Calculated properties

Calculations on Li2MgNi3N3 (P-62m) with r²SCAN yield a magnetization M of 0.00 μ_B/atom.
With r2SCAN with spin-orbit coupling, we obtain for WI4F2 (C2/m, #12) an E_inv (r2SCAN, negative for inverted bands) of -0.07 eV.
With r2SCAN, from the optical spectrum, we obtain for Li2Sb (P-62m) a Drude plasma frequency of 5.01 eV.
Calculations on HfS2 (hafnium disulfide) (R-3m, #166) with HSE06 yield a calculated smallest direct band-gap energy Eg,dir of 2.90 eV.
Calculations on Mo4ReC5 (P-6m2, #187) with r²SCAN yield an enthalpy of formation of -0.12 eV atom⁻¹.
With r²SCAN, we obtain for LaPd2Si2 (I4/mmm, #139) an average volume per atom of 18.4 Å³/atom.
With PBEsol, we obtain for Tl2Pd5Se6 (P-3m1, #164) a density of 8.81 g/cm^3 and a N(EF) of 0.33 per eV per atom.
With r2SCAN+rVV10, we obtain for Hg3AsSe4I (P63mc, #186) an average volume per atom of 28.9 Å³/atom.
With r2SCAN, for the best-conducting or the mean polarisation, we obtain for NbPd3In2 (P4/mmm, #123) (remark: above a zero of ε1 at 1.96 eV that is too damped to count) a lowest plasmon energy ħω_p (highest-conductivity or averaged polarization) of 11.80 eV.
With r2SCAN+rVV10, we obtain for Sc2NCl2 (P-3m1, #164) a magnetization M of 0.00 μ_B/atom.
When Cs2LiGaF6 (P-3m1) is measured, the volume is 17.20 Å³/atom (diffraction). Calculations on Cs2LiGaF6 (Fm-3m) with r²SCAN yield an average volume per atom of 15.6 Å³/atom.
Experimentally, CsHgCl3 (Pm-3m) has a volume of 32.20 Å³/atom (diffraction). Calculations on cubic CsHgCl3 (Pm-3m) with r²SCAN yield an average volume per atom of 30.2 Å³/atom.
Calculations on Li2BAsO4 (Cc) with r²SCAN yield an average volume per atom of 14.0 Å³/atom.
With r²SCAN, we obtain for LaCo3Ni2 (P6/mmm, #191) (remark: the magnetic order is undecided) a magnetization M of 0.85 μ_B/atom.
With optB86b-vdW, we obtain for β-SrCN2 (R-3m) a magnetization M of 0.00 μ_B/atom.
Calculations on KNbO2 (P-6m2, #187) with rev-vdW-DF2 yield an average volume per atom of 12.6 Å³/atom.
Experiment gives GeS (orthorhombic, Pnma) a formation enthalpy of -69 kJ/mol, or -0.358 eV/atom. With r²SCAN, we obtain for GeS (germanium monosulfide) (R3m, #160) an enthalpy of formation of -0.20 eV atom⁻¹.
Calculations on alpha-osmium tetraphosphide (P21/c, #14) with r²SCAN (remark: without LO-TO splitting) yield a top zone-centre optical mode of 532 cm^-1.
With a learned potential, at 300 K with vibrations, on a structure that the potential relaxed and DFT didn't, we obtain for Zr5Hg3N (P63/mcm, #193) a mean atomic volume at T = 300 K from a machine-learned force field with lattice vibrations of 19.06 Å³/atom.
With r²SCAN, we obtain for LaBN2 (R-3m, #166) a density of 4.39 g/cm^3 and a cohesive energy of the solid of 6.40 eV atom⁻¹.
With r²SCAN, we obtain for LuSn3 (Pm-3m, #221) a density of 8.74 g/cm^3, an E_hull (compound itself excluded from the hull) of 113 meV atom⁻¹, a cohesive energy of the solid of 3.79 eV atom⁻¹ and a N(EF) of 0.55 per eV per atom.
With r²SCAN, we obtain for Tl3FeI2F4 (P4/mmm, #123) (remark: or more) an effective mass of electrons of 50.00 m_e.
Calculations on InSnSeCl (Pmn21, #31) with rev-vdW-DF2 yield a calculated bandgap energy of 0.85 eV.
In the lab, MnTe (P63/mmc) shows an ordered moment of 5 μB (NiAs type, for Mn). With r2SCAN+rVV10, we obtain for alpha-manganese telluride a largest site-resolved magnetic moment of 4.35 Bohr magnetons, a saturation magnetization of 0.00 T and an energy by which FM order is favored over the best competing order of -163 meV per magnetic atom.